First-principles data

crystal  space group  system  theory  remark  result  measured
zinc-blende BeSe  F-43m  +0.75% uniaxial strain along [111]  PET-OMAD-S+D3(BJ) (machine-learned potential)  -  isotropic average of the lattice thermal conductivity tensor at room temperature 118.8 W/mK; lattice thermal conductivity perpendicular to the c axis at room temperature 118.3 W/mK; κ$_L$ along the c axis at room temperature 119.6 W/mK; mean κ$_{lat}$ of the monoisotopic crystal at room temperature 258.1 W/mK  -
tetragonal NbHfC$_2$  P4/nmm  2/2 superlattice  PBEsol+SOC  -  near-Fermi-level density of states (DOS, window half-width ≈ 0.4 eV) 0.306 states/eV per atom  -
tetragonal Ag$_2$BaAs$_2$  I4/mmm  -  PBE  -  volume 24 Å3/atom  volume = 23.02 Å³/atom (295 K, diffraction)
L12 scandium trialuminide  -  -  PBE  -  near-Fermi-level density of states (DOS, window half-width ≈ 0.2 eV) 0.327 states/eV per atom; mean Fermi velocity ⟨v$_F$⟩ 7.331 10⁵ m/s  -
tetragonal YGaN$_2$  P-4m2  -  PBEsol  -  static k value 14  -
rhombohedral SnAu$_5$  R32  -  PBEsol  -  near-Fermi-level density of states (DOS, window half-width ≈ 0.2 eV) 0.257 states/eV per atom; direction-averaged Drude plasma frequency 6.209 eV; intraband plasma energy for polarisation parallel to the basal plane 6.538 eV; free-carrier plasma energy in the c direction 5.492 eV; (ρλ)_avg over directions 12.77 10⁻¹⁶ Ω m²; in-plane ρλ product 11.38 10⁻¹⁶ Ω m²  -
layered α-lithium aluminate  -  -  PBE+D4  -  theoretical minimum direct energy gap 6.568 eV  -
α-tungsten  -  -  PBE  -  volume 16 Å3/atom  volume = 15.85 Å³/atom (298 K, diffraction)
tetragonal MoTiN  I4$_1$md  -  PBEsol  -  bulk modulus 195 GPa  -
trigonal AlTaN$_2$  P3m1  -  LDA  doubtful: it includes the strain energy of another functional's geometry  formation energy from the elements -1.2 eV per atom  -
clausthalite (lead selenide)  -  -  GW (G0W0 from PBE)  -  theoretical band gap 0.6 eV  band gap = 0.28 eV (direct)
tetragonal AlB$_2$N$_2$P  I-4m2  -1.2% equibiaxial strain in (001)  PET-MAD-S 1.6 (machine-learned potential)  -  volume 9 Å3/atom  -